r2SCAN+SOC predicts that Cs2PdBr3F [Amm2] has a r2SCAN band gap with spin-orbit coupling of 1.53 eV.
r2SCAN+SOC predicts that K2ThSb2O6 [P-3m1] has a r2SCAN band gap with spin-orbit coupling of 3.66 eV.
r2SCAN+SOC predicts that Al5P3Se3 [Pmm2] has a r2SCAN band gap with spin-orbit coupling of 1.24 eV.
r2SCAN+SOC predicts that LiTlPbF4 [P2_1/m] has a r2SCAN band gap with spin-orbit coupling of 4.38 eV.
r2SCAN+SOC predicts that Sr3PtP2 [Pnma] has a r2SCAN band gap with spin-orbit coupling of 0.27 eV.
r2SCAN+SOC predicts that C14H8Cu2N6O [C2/c] has a r2SCAN band gap with spin-orbit coupling of 0.78 eV.
r2SCAN+SOC gives AgCdRhF6 [P42nm] a r2SCAN band gap with spin-orbit coupling of 1.71 eV.
r2SCAN+SOC predicts that Fr2TlGaCl6 [Fm-3m] has a r2SCAN band gap with spin-orbit coupling of 2.71 eV.
r2SCAN+SOC gives C17H17N3 [P-1] a r2SCAN band gap with spin-orbit coupling of 3.71 eV.
r2SCAN+SOC gives In2Ti6Si2O(PO4)12 [R-3] a r2SCAN band gap with spin-orbit coupling of 3.20 eV.
r2SCAN+SOC predicts that BaBiSe3 [C2/m] has a r2SCAN band gap with spin-orbit coupling of 0.87 eV. In experiments on BaBiSe3 (orthorhombic BaBiSe3 type, P212121), the band gap is 0.9 eV (powder, 300 K, diffuse reflectance).
r2SCAN+SOC predicts that LiB6O9F [Pna21] has a r2SCAN band gap with spin-orbit coupling of 7.20 eV.
r2SCAN+SOC gives C13H15N3O2 [P2_1/m] a r2SCAN band gap with spin-orbit coupling of 1.67 eV.
r2SCAN+SOC predicts that C16H12Ca3N2O16 [P-1] has a r2SCAN band gap with spin-orbit coupling of 3.27 eV.
r2SCAN+SOC predicts that CsCaScBr6 [P312] has a r2SCAN band gap with spin-orbit coupling of 3.78 eV.
r2SCAN+SOC gives Be2Sn2As3P [C2] a r2SCAN band gap with spin-orbit coupling of 0.90 eV.
r2SCAN+SOC gives C6H5NO2S3 [P21/c] a r2SCAN band gap with spin-orbit coupling of 2.93 eV.
r2SCAN+SOC gives C10H21NO3 [P21] a r2SCAN band gap with spin-orbit coupling of 5.55 eV.
r2SCAN+SOC gives LiPtF5 [C2/c] a r2SCAN band gap with spin-orbit coupling of 1.11 eV.
r2SCAN+SOC predicts that CsAgH2Cl4 [I222] has a r2SCAN band gap with spin-orbit coupling of 3.83 eV.
r2SCAN+SOC predicts that CsAgTiO3 [C2/c] has a r2SCAN band gap with spin-orbit coupling of 2.21 eV.
r2SCAN+SOC gives lithium closo-decaborate (Li2B10H10) [P6_422] a r2SCAN band gap with spin-orbit coupling of 5.32 eV.
r2SCAN+SOC gives zinc orthotitanate (Zn2TiO4) [P4_322] a r2SCAN band gap with spin-orbit coupling of 2.78 eV. When Zn2TiO4 (cubic inverse spinel, Fd-3m) is measured, the optical gap is 3.56 eV (direct Tauc plot, phase assigned within multiphase powder, diffuse reflectance Tauc plot).
r2SCAN+SOC predicts that Y2CSe [R3m] has a r2SCAN band gap with spin-orbit coupling of 0.58 eV.
r2SCAN+SOC predicts that La2MgTe4 [I-42d] has a r2SCAN band gap with spin-orbit coupling of 1.11 eV.
r2SCAN+SOC gives Tl2SiS3 [C2/m] a r2SCAN band gap with spin-orbit coupling of 2.02 eV. When Tl2SiS3 (P-1) is measured, the band gap is 2.6 eV.
r2SCAN+SOC predicts that Na3Sb3O6(AsO4)2 [P2_1/c] has a r2SCAN band gap with spin-orbit coupling of 2.58 eV.
r2SCAN+SOC gives Na6SbP [P-6m2] a r2SCAN band gap with spin-orbit coupling of 0.65 eV.
r2SCAN+SOC predicts that Y12Ge5S28 [P1] has a r2SCAN band gap with spin-orbit coupling of 1.36 eV. When Y6Ge2.5S14 (alloy, hexagonal, P63) is measured, the band gap is 1.71 eV.
r2SCAN+SOC gives monoclinic lithium stannate a r2SCAN band gap with spin-orbit coupling of 4.12 eV.
r2SCAN+SOC predicts that MgCdO2 [R-3m] has a r2SCAN band gap with spin-orbit coupling of 2.06 eV.
r2SCAN+SOC gives CaCdSnO4 [Imma] a r2SCAN band gap with spin-orbit coupling of 2.01 eV.